Calculated properties

* rhombohedral vanadium trichloride [R3̄]: PBEsol V/N 23.1 Å^3/atom [expt.: volume = 22.62 Å³/atom (diffraction)]
* orthorhombic FeBiBa₂S₅ [Pnma]: PBE0 V/N 27.3 Å^3/atom [expt.: volume = 26.52 Å³/atom (293 K, diffraction)]
* chalcopyrite copper thiogallate: PBE V/N 19.2 Å^3/atom [expt.: volume = 18.72 Å³/atom (diffraction)]
* monoclinic HfB₂O₅ [P2₁/c]: optB86b-vdW V/N 8.6 Å^3/atom
* rocksalt lanthanum monophosphide: vdW-DF2 V/N 29.7 Å^3/atom [expt.: volume = 27.34 Å³/atom (diffraction)]
* rhombohedral K₃B₆O₁₀Br [R3m]: PBE V/N 13.6 Å^3/atom [expt.: volume = 13.12 Å³/atom (296 K, diffraction)]
* Ca5(BO3)3F [Cm]: rVV10 V/N 12.7 Å^3/atom [expt.: volume = 12.59 Å³/atom (diffraction)]
* delafossite copper(I) chromite: PBEsol V/N 10.4 Å^3/atom [expt.: volume = 10.91 Å³/atom (diffraction)]